When a (110)-oriented surface of tetragonal BiAlNi2Ti2 (I-42d) (4.1 Å film) is calculated with DFT-LDA, the vacuum work function is 4.26 eV.
When monoclinic Zr2HfSe3S3 (Cm) is calculated with rev-vdW-DF2, the E_f is -1.54 eV/atom.
Measurements on NbPd3 (I4/mmm) find a volume of 15.01 Å³/atom (diffraction). When NbPd3 (P63/mmc) is calculated with DFT-LDA, the V/N is 14.7 Å³/atom.
When a (110)-oriented surface of monoclinic Co2Fe (C2/m) (6.8 Å film) is calculated with DFT (PBEsol), the surface formation energy is 2.78 J/m^2.